First-principles data

According to r2SCAN+rVV10, the (01-1) face of CaAs₃ (P-1, triclinic) has an electron work function of 4.73 eV.
At the diffusion Monte Carlo on cohesion (with LDA's fixed nodes) level, SiPN₃ (P2₁, monoclinic) shows a cohesive energy E_coh from diffusion quantum Monte Carlo of 5.31 eV/atom.
At the DFT-r2SCAN level, Ba₂(O₂)F₂ (C2/m, monoclinic) shows a bulk modulus B0 of 67 GPa.
At the DFT-r2SCAN level, Sr₄IrO₆ (R-3c, rhombohedral) (remark: the magnetic order is undecided) shows a magnetic moment per atom of 0.09 μ_B/atom.
At the r2SCAN+U level, orthorhombic perovskite FeTiO₃ shows a bulk modulus B0 of 216 GPa. Experimentally, FeTiO3 (R-3) has a bulk modulus of 177 GPa (high-pressure X-ray diffraction).
At the DFT-r2SCAN level, Cu6MgO8 (Fm-3m) (remark: the magnetic order is undecided) shows a highest magnetic moment on any atom of 0.46 μB, a μ_0M_s of 0.13 T, a magnitude of the spin polarisation P at the Fermi energy of 64 % and a min(E_non-FM) − EFM of -12 meV per magnetic atom.
At the DFT-r2SCAN level, LaThN2 (R-3m) shows a density ρ of 9.24 g/cm^3, an energy relative to competing phases of -12 meV/atom, a cohesive energy of 6.56 eV/atom and a Fermi-level density of states of 0.33 per eV per atom.
At the the RPA on the volume (on PBEsol's orbitals) level, Na₂La(CO₃)(PO₄) (P2₁/m, monoclinic) shows a RPA atomic volume of 14.44 Å^3/atom.
At the DFT-HSE06 level, Zn₄MnTe₄Se (I-4, tetragonal) shows a calculated minimum direct energy gap of 2.05 eV.
According to the RPA on a reaction (on r2SCAN's orbitals), Ca₂OsH₆ (Fm-3m, cubic) has a RPA H₂ release energy of 1.85 eV per molecule.
According to DFT-r2SCAN, Sr2Pd3Si5 (Ibam) has a calculated energy gap of 0.00 eV.
According to diffusion Monte Carlo on cohesion (with LDA's fixed nodes), Rb₃BS₃ (P2₁/c, monoclinic) has a cohesive energy E_coh from diffusion quantum Monte Carlo of 3.73 eV/atom.
At the the RPA on the bulk modulus (on r2SCAN's orbitals) level, Bi₂O₂Te (I4/mmm, tetragonal) shows a bulk modulus K calculated within the RPA of 84.2 GPa.
At the DFT-r2SCAN level, KSr(CO₃)F (P-6m2, hexagonal) shows a calculated energy gap of 4.72 eV. Measurements on it find an optical gap of 6.36 eV (single crystal, UV transmission cut-off wavelength).
According to DFT-r2SCAN, La₃Ni₄Ga₄ (I-43m, cubic) has a magnetic moment per atom of 0.11 μ_B/atom.
According to r2SCAN+rVV10, Na₂ZrBr₆ (R-3, rhombohedral) has a magnetic moment per atom of 0.00 μ_B/atom.
At the spin-polarised G0W0@HSE06 (with PBEsol+U's spin-orbit coupling added) level, LiNi₃O₄ (C2/m, monoclinic) shows a conduction-band-edge exchange splitting ΔEex (G₀W₀/HSE06 + SOC) of 0.66 eV, a SOC-corrected G₀W₀ bandgap (HSE06 starting point) of 1.97 eV and an energy of the lowest unoccupied d state above the CBM (G0W0 on HSE06, with SOC) of 0.00 eV.
At the DFT-r2SCAN level, Hf₂Ni₂Si₃ (Cmcm, orthorhombic) shows a density ρ of 9.26 g/cm^3, an energy relative to competing phases of 52 meV/atom, a cohesive energy of 5.91 eV/atom and a Fermi-level density of states of 0.36 per eV per atom.
At the DFT-HSE06 level, Ag₃PO₄ (P-43n, cubic) shows a calculated minimum direct energy gap of 1.91 eV and a calculated electronic band gap Eg with SOC included of 1.76 eV.
At the DFT-r2SCAN level, KNbS₂ (P6₃/mmc, hexagonal) shows a shear modulus of 49 GPa and a modulus of elasticity of 122 GPa.
At the DD-r2SCANH with spin-orbit coupling level, CuCdGaS₃ (Cm, monoclinic) shows a calculated energy gap of 1.52 eV.
At the r2SCAN+U+rVV10 with independent particles and r2SCAN+U+rVV10's gap, where absorption reaches 1 per μm level, perovskite ScVO₃ (gap: own, wavelength: 589, thickness: 500) (remark: by direct transitions alone, 0.03 eV above the indirect gap) shows an optical absorption edge taken at α = 1 μm⁻¹ of 1.20 eV.
According to the RPA on formation and cohesion (on r2SCAN's orbitals), BaCa₂As₂ (P-3m1, trigonal) has a compound formation energy from RPA total energies of -1.34 eV/atom and a RPA cohesive energy of 3.45 eV/atom.
At the DFT-HSE06 level, Gd3CuO6 (P-1) shows a bulk modulus K at the HSE06 level of 140 GPa, a G_HSE06 of 62 GPa and a HSE06 Young's modulus of 162 GPa.
According to DFT-r2SCAN, Mn5Fe (Cmmm) (remark: not an altermagnet) has a maximum spin polarization of the current over all directions of 0.00 %, a largest altermagnetic splitting between spin-up and spin-down bands of 0.00 eV and an average altermagnetic spin splitting of 0.000 eV.
According to r2SCAN+U, MgFeCrO₄ (Imma, orthorhombic) has a ΔHf of -2.35 eV/atom.
At the DFT-r2SCAN level, Hf₂NbIn (P4/mmm, tetragonal) shows a ΔHf of -0.18 eV/atom.
At the PBEsol+DMFT at 600 K with a fixed double counting level, FeNiSb4 (P2/m) shows a percentage of magnetic-ion-derived states at the poorer edge of the DMFT gap Eg, reported as 0 if Eg is zero or set by a wide band of 0.00 %.
At the r2SCAN+rVV10 level, LiTb₂RuO₆ (P2₁/c, monoclinic) (remark: 4f moments left out) shows a highest magnetic moment on any atom of 1.55 μB, a μ_0M_s of 0.00 T and a min(E_non-FM) − EFM of -19 meV per magnetic atom.
According to DFT-r2SCAN, Sr₂ZnSn₃ (P6₃/mmc, hexagonal) has a magnetic moment per atom of 0.00 μ_B/atom.
At the DFT-PBEsol level, the (120) surface of La3Ge (P42/n) shows an electron work function of 2.98 eV.
At the r2SCAN+DMFT at 600 K with a fixed double counting, paramagnetic level, Y₃Ni₂Si₂ (Pbcm, orthorhombic) (double counting: fixed, bands: r2scan, kelvin: 600) shows a charge gap of the paramagnetic DMFT solution of 0.0 eV, a mass renormalisation factor within DMFT of 1.06, a DMFT Sommerfeld coefficient Cel/T per formula unit of 14.5 mJ/(mol K²), a largest long-time local moment (z component, paramagnetic DMFT) of 0.05 μB and a largest unscreened (instantaneous) local moment along one axis within DMFT of 0.97 μB.